We ran hybrid DFT (HSE06) on intermetallic PtPdNi3 (space group Imm2, No. 44) and found that its calculated band gap is 0.00 eV. When intermetallic IrPd3 (space group Pm-3m, No. 221) is calculated with DFT (LDA) (remark: doubtful), the density of states within about 0.2 eV of the Fermi level is 1.333 states/eV per atom and the mean Fermi velocity is 3.338 10⁵ m/s. When ZrSiS (space group P4/nmm, No. 129) is calculated with DFT (r2SCAN) (remark: without LO-TO splitting), the highest zone-center phonon frequency is 352 cm⁻¹. Measurements on ZrSiS (P4/nmm) find a highest zone-centre phonon of 347 cm⁻¹ (tetragonal PbFCl-type, single crystal, 300 K, Raman spectroscopy). When VNiAs (vanadium nickel arsenide) (space group Pnma, No. 62) is calculated with PBEsol+DMFT, the largest lasting moment of a d shell in the paramagnet is 0.352 μB, the largest instantaneous moment of a d shell is 1.962 μB and the mass enhancement of the quasiparticles is 1.389. We ran DFT-PBEsol on Ti2V2C3 (titanium vanadium carbide) (space group R3m, No. 160) (-1% biaxial strain in the (0001) plane) and found that its density of states within about 0.2 eV of the Fermi level is 0.471 states/eV per atom, its energy relative to the unstrained cell is 3.058 meV/atom and its mean in-plane stress, positive in tension is -4.680 GPa. We ran DFT-PBEsol on Fe4P5O13 (space group P-1, No. 2) (remark: not the ground state) and found that its lowest optical phonon at the zone centre (negative if imaginary) is 64.04 cm⁻¹. We ran SevenNet-l3i5 (machine-learned potential) on Cs3SF (space group Pm-3m, No. 221) and found that its formation energy is -1.55 eV per atom. When FeRh7 (space group I4/mmm) is calculated with DFT-PBEsol, the bulk modulus is 271 GPa. We ran LAK on intermetallic Ti4CrMoPt2 (space group P4/mmm, No. 123) (remark: doubtful: the cells may be in different spin or electronic states, so their differences needn't come from the stated change) and found that its density of states within about 0.2 eV of the Fermi level is 0.661 states/eV per atom. We ran DFT (r2SCAN) on Cr3B4 (chromium boride) (space group Immm, No. 71) (-2.4% uniaxial strain along [001]) and found that its longest distance from Cr to its first shell of neighbours is 2.301 Å and its mean transverse strain is 0.575 %. We ran PET-OMat-S (machine-learned potential) on Ni4BPb (space group P4/mmm, No. 123) and found that its bulk modulus is 137 GPa. We ran r²SCAN-L on Zn2Hg2S3Te (space group P4mm, No. 99) and found that its density of states within about 0.2 eV of the Fermi level is 0.148 states/eV per atom. We ran DFT (r2SCAN) on intermetallic Ru5Co2 (space group C2/m, No. 12) (spins parallel) (remark: doubtful) and found that its volume is 13.0 Å³ per atom. We ran hybrid DFT (HSE06) on ZrNi3Si2 (space group C2/m) and found that its volume is 12.9 Å³ per atom. We ran DFT-PBEsol on YScSe (yttrium scandium selenide) (space group P4/nmm, No. 129) (on the lattice of YScTe) and found that its calculated band gap is 0.00 eV. When HgAg2SiOTe3 (space group Cm, No. 8) is calculated with MVS, the mean electron effective mass is 0.21 electron masses. We ran rVV10 on C10H14O4Pt (space group P-1, No. 2) (-1.6% biaxial strain in the (001) plane) and found that its volume is 9.0 Å³ per atom. Measurements on unstrained C10H14O4Pt (P-1) find a volume of 9.54 Å³/atom (200 K, diffraction). When C6H4BClF3PO2 (space group C2/c, No. 15) is calculated with DFT (LDA), the mean electron effective mass is 6.20 electron masses. We ran DFT (r2SCAN) on Ta2WN3 (tantalum tungsten nitride) (space group P3, No. 143) (-1.5% biaxial strain in the (0001) plane) and found that its lattice constant a is 5.110 Å, its lattice constant c is 5.854 Å, its density is 14.74 g/cm³, its mean distance to the nearest neighbour is 2.047 Å, its shortest distance from N to its first shell of neighbours is 1.982 Å and its longest distance from N to its first shell of neighbours is 2.166 Å. When LaRb2SbTe3S (space group Pm, No. 6) is calculated with DFT (r2SCAN) (remark: doubtful), the hole mass (harmonic mean over directions) is 0.743 m_e. When LuBiAl2O6 (lutetium bismuth aluminum oxide) (space group P4/mmm, No. 123) is calculated with DFT-PBEsol (remark: without LO-TO splitting), the highest zone-center phonon frequency is 794 cm⁻¹. When ScSb (scandium antimonide) (space group P213, No. 198) is calculated with DFT-PBEsol, the longitudinal speed of sound in a polycrystal is 4.608 km/s, the transverse speed of sound in a polycrystal is 2.552 km/s and the elastic Debye temperature is 298.6 K. When Pb4Sn2S3Se3 (space group Cm) (-0.5% biaxial strain in the (100) plane) is calculated with DFT-PBEsol, the energy relative to the unstrained cell is 0.292 meV/atom and the mean in-plane stress, positive in tension is -0.355 GPa. When BaSrFe2O6 (barium strontium iron oxide) (space group P4/mmm, No. 123) (+2.25% shear strain between [001] and [100]) is calculated with DFT (r2SCAN), the density of states within about 0.2 eV of the Fermi level is 0.154 states/eV per atom, the largest spin moment on one atom is 3.375 μB, the energy relative to the unstrained cell is 2.189 meV/atom and the shear stress is 2.654 GPa. We ran DFT (r2SCAN) on langasite-type Sr3Fe3Si2NbO14 (spins parallel) and found that its calculated band gap is 1.82 eV. When Hf3ZrSb2As2 (space group P-3m1) (P-3m1 order with 20% unlike pairs) is calculated with PET-MAD-S 1.6 (machine-learned potential), the bulk modulus is 110 GPa. When Zn3PbTe4 (space group P-43m) (on the lattice of Cd3PbTe4) is calculated with DFT (r2SCAN), the calculated band gap is 0.21 eV. When HfV3Cd2C2 (space group P3m1) is calculated with DFT (r2SCAN), the formation energy is -0.41 eV per atom. We ran DFT-PBEsol on intermetallic Fe2Pt2Pd5 (space group C2/m, No. 12) (spins alternating (110) planes) and found that its volume is 14.1 Å³ per atom. We ran LDA+SOC on intermetallic Mn2NiSn (space group P4/mmm, No. 123) and found that its density of states within about 0.2 eV of the Fermi level is 0.946 states/eV per atom, its largest spin moment on one atom is 2.862 μB and its largest orbital moment on one atom, in size is 0.020 μB. When Al3In4As4Sb3 (space group R3m, No. 160) is calculated with DFT-PBEsol, the volume is 28.6 Å³ per atom. When intermetallic Sc4ZrCd5 (space group P4/mmm, No. 123) is calculated with WC, the density of states within about 0.2 eV of the Fermi level is 1.069 states/eV per atom.